Within hybrid DFT (HSE06), Co incorporated on the Cu sublattice (Co_Cu) in LaCu₂Al₃ in No. 191 (1 in every 18 substituted) (remark: doubtful: it includes the strain energy of another functional's geometry) is found to have a ΔE_sub of 0.59 eV.
BiSbAsP in No. 1 was studied in MACE-MPA-0 (machine-learned potential), where its volume per atom equals 27.1 A^3/atom.
Within hybrid DFT (HSE06), LaZnPO in No. 129 is found to have a lattice constant a of 4.033 Å, a lattice parameter c of 8.954 Å, a ρ_calc of 5.730 g/cc, an average nearest-neighbor distance of 2.425 Å and a minimum interatomic distance of 2.361 Å. Experiment gives it a = 4.042, c = 8.906 Å (tetragonal, isostructural with LaFePO, 300 K, powder XRD).
A (10-10)-oriented film of BaGa₅ (with a thickness of about 8 Å) was studied in rMS-RPBEl (remark: doubtful), where its near-Fermi-level density of states (DOS, window half-width ≈ 0.2 eV) equals 0.282 states/eV per atom.
Within DFT (r2SCAN), HfZrCSi in No. 123 is found to have a near-Fermi-level density of states (DOS, window half-width ≈ 0.2 eV) of 0.151 states/eV per atom and an average band velocity magnitude at EF of 4.883 10⁵ m/s.
Nb incorporated on the In sublattice (Nb_In) in ε-diindium trisulfide (1 in every 12 substituted) was studied in N12 (remark: doubtful), where its ΔE_sub equals -0.41 eV.
Within DFT (r2SCAN), a neutral Y-on-Ga antisite in Y3NiGa3Sn2 in P31m (27-atom cell) is found to have an average nearest-neighbor outward relaxation at the defect site of 0.092 Å and a maximum atomic displacement in the host lattice of 0.149 Å.
Within DFT (r2SCAN), neutral antisite Ag on the Au sublattice (Ag_Au) in Pd₅Au₂Ag in No. 55 (relative to the pure elements, supercell of 32 atoms) is found to have an E_f of 0.12 eV.